First-principles data

According to PBEsol, MgZn2Se3 in P3m1 (on the lattice of MgZn2S3) (remark: without LO-TO splitting) has a highest phonon wavenumber at q = 0 (without LO–TO splitting) of 406 cm⁻¹. In the lab, unstrained BeO (bromellite, P63mc) shows a highest zone-centre phonon of 1097 cm⁻¹ (Raman). According to PBE, wurtzite BeO (biaxially strained by +3.6% in the (0001) plane) (remark: without LO-TO splitting) has a highest phonon wavenumber at q = 0 (without LO–TO splitting) of 822 cm⁻¹. At the CHGNet 0.3.0 (machine-learned potential) level, CoZnOTe in P3m1 (remark: without LO-TO splitting) shows a highest phonon wavenumber at q = 0 (without LO–TO splitting) of 383 cm⁻¹. At the Stillinger-Weber (force field) level, ordered ZnS₀.₂Te₀.₈ in R3m (remark: without LO-TO splitting) shows a highest phonon wavenumber at q = 0 (without LO–TO splitting) of 399 cm⁻¹. At the SevenNet-l3i5 (machine-learned potential) level, indium aluminum oxide (InAlO₃) in R-3c (remark: without LO-TO splitting) shows a highest phonon wavenumber at q = 0 (without LO–TO splitting) of 697 cm⁻¹. At the PBE level, SnGeSi2O8 in P2/m (+3% uniaxial strain along [010]) (remark: without LO-TO splitting) shows a highest phonon wavenumber at q = 0 (without LO–TO splitting) of 864 cm⁻¹. According to PBEsol, Ti2SiGe in P-6m2 (-0.8% biaxial strain in the (0001) plane) (remark: without LO-TO splitting) has a highest phonon wavenumber at q = 0 (without LO–TO splitting) of 414 cm⁻¹. Experiment gives unstrained SnO2 (rutile, P42/mnm) a highest zone-centre phonon of 779.5 cm⁻¹ (powder, 80 K, Raman spectroscopy). At the SevenNet-l3i5+D3(BJ) (machine-learned potential) level, rutile SnO₂ in P4₂/mnm (uniaxial [001] strain of +2%) (remark: without LO-TO splitting) shows a highest phonon wavenumber at q = 0 (without LO–TO splitting) of 740 cm⁻¹. As measured, unstrained ZnSe (zinc blende, F-43m) has a highest zone-centre phonon of 205 cm⁻¹ (powder, 300 K, Raman scattering). At the PBEsol level, wurtzite ZnSe (uniaxial [0001] strain of +1%) (remark: without LO-TO splitting) shows a highest phonon wavenumber at q = 0 (without LO–TO splitting) of 212 cm⁻¹. At the PBEsol level, indium gold antimonide (InAuSb₂) in P-4m2 (remark: without LO-TO splitting) shows a highest phonon wavenumber at q = 0 (without LO–TO splitting) of 165 cm⁻¹. According to PBE, KLaZrTiO₆ in P2/m (remark: without LO-TO splitting) has a highest phonon wavenumber at q = 0 (without LO–TO splitting) of 765 cm⁻¹. According to PBE, Ga₃As₂Bi in I-4m2 (remark: without LO-TO splitting) has a highest phonon wavenumber at q = 0 (without LO–TO splitting) of 229 cm⁻¹. According to PBE, Ce₃Sn intermetallic in Pm-3m (lattice parameters set to La₃Sn values) (remark: without LO-TO splitting) has a highest phonon wavenumber at q = 0 (without LO–TO splitting) of 96 cm⁻¹. At the MACE-MPA-0 (machine-learned potential) level, TaMoCo₆ intermetallic in P4/mmm (remark: without LO-TO splitting) shows a highest phonon wavenumber at q = 0 (without LO–TO splitting) of 240 cm⁻¹. According to PBEsol, hafnium nitride (HfN) in P6₃/mmc ([0001] axis strained by +3.6%, remaining dimensions unchanged) (remark: without LO-TO splitting) has a highest phonon wavenumber at q = 0 (without LO–TO splitting) of 599 cm⁻¹. According to SevenNet-l3i5 (machine-learned potential), MoSiC₂ in P6₃mc (remark: without LO-TO splitting) has a highest phonon wavenumber at q = 0 (without LO–TO splitting) of 911 cm⁻¹.